DFT results

| Crystal | Space group | Case | Method | Result | lab value |
|---|---|---|---|---|---|
| PbUO2F6 | R-3 | - | HSE | calculated smallest direct gap 4.03 eV | - |
| Na3TeF | P63/mmc | - | r²SCAN | calculated smallest direct gap 2.87 eV | - |
| cubic As4 Br1 O6 Rb1 | F-43m | - | HSE | calculated smallest direct gap 2.75 eV | - |
| triclinic Cl7 Cu2 Nb1 | P1 | - | HSE | calculated smallest direct gap 1.41 eV | - |
| Tl2(OH)Br | P21/m | - | r²SCAN+rVV10 | calculated smallest direct gap 2.27 eV | - |
| hexagonal H1 O2 Sc1 | P6_3mc | spin-restricted | r²SCAN+D4 | calculated smallest direct gap 5.39 eV | - |
| monoclinic Ag1 I1 | Cm | - | HSE | calculated smallest direct gap 2.27 eV | Ag1 I1 (wurtzite, P63mc): band gap = 2.8 eV (300 K) |
| rhombohedral F1 Hg1 I1 | R3m | - | HSE | calculated smallest direct gap 3.16 eV | - |
| monoclinic H1 K2 Nb1 O4 | Pm | - | r²SCAN | calculated smallest direct gap 2.40 eV | - |
| tetragonal Ba1 F6 Mg2 | P4/mmm | - | HSE | calculated smallest direct gap 9.74 eV | - |
| monoclinic Li2 O3 Th1 | C2/c | - | r²SCAN | calculated smallest direct gap 4.25 eV | - |
| monoclinic Cl1 H1 O1 Tl2 | P2_1/m | - | vdW-DF-cx | calculated smallest direct gap 2.09 eV | - |
| CaNH | I4mm | - | HSE | calculated smallest direct gap 3.52 eV | - |
| monoclinic Al1 Cl1 Se1 | P2_1/c | - | HSE | calculated smallest direct gap 5.01 eV | - |
| hexagonal Ba1 K1 P1 | P6_3/mmc | - | HSE | calculated smallest direct gap 1.60 eV | - |
| CuCrS2 | R3m | - | HSE | calculated smallest direct gap 2.21 eV | CuCrS2 (R3m): smallest direct gap = 1.21 eV (nanostructure, UV-vis-NIR absorption) |
| monoclinic O4 Se5 | P2 | - | optB86b-vdW | calculated smallest direct gap 0.81 eV | - |
| monoclinic N2 Na1 Nb1 | Cm | - | HSE | calculated smallest direct gap 2.58 eV | - |
| triclinic C1 In2 O5 | P1 | - | HSE | calculated smallest direct gap 3.63 eV; crystallographic density D_x 5.25 g/cc; energy relative to competing phases 30 meV atom⁻¹ | - |
| orthorhombic Cl4 Cs2 Sn1 | Aea2 | - | HSE | calculated smallest direct gap 3.54 eV | - |
| rhombohedral RbGeBr3 | - | - | HSE | calculated smallest direct gap 1.83 eV | - |
| monoclinic Cl1 F4 H4 K1 | C2 | - | HSE | calculated smallest direct gap 7.81 eV | - |
| orthorhombic Br3 I1 Ta1 | Immm | - | HSE | calculated smallest direct gap 1.91 eV | - |
| Ti2SnO5 | P21/c | - | HSE | calculated smallest direct gap 2.97 eV | - |